CoSn-type NiIn: calculated and measured properties

Lattice constant a. In the lab it is 5.25 Å (CoSn type (B35)) and 5.2 Å (ε, B35, phase stable below 840 C). Calculations give 5.219 Å with DFT (r2SCAN).

Formation energy. Measurements give -47.3 kJ/mol, or -0.245 eV per atom (formation enthalpy, at 298 K) and -47.35 kJ/mol, or -0.2454 eV/atom (formation enthalpy, 298.15 K, experimental value quoted from Schmid). Calculations give -0.221 eV/atom with r2SCAN+rVV10 and -0.222 eV/atom with DFT (r2SCAN).

Lattice constant c. In the lab it is 4.34 Å (CoSn type (B35)). Calculations give 4.331 Å with DFT (r2SCAN).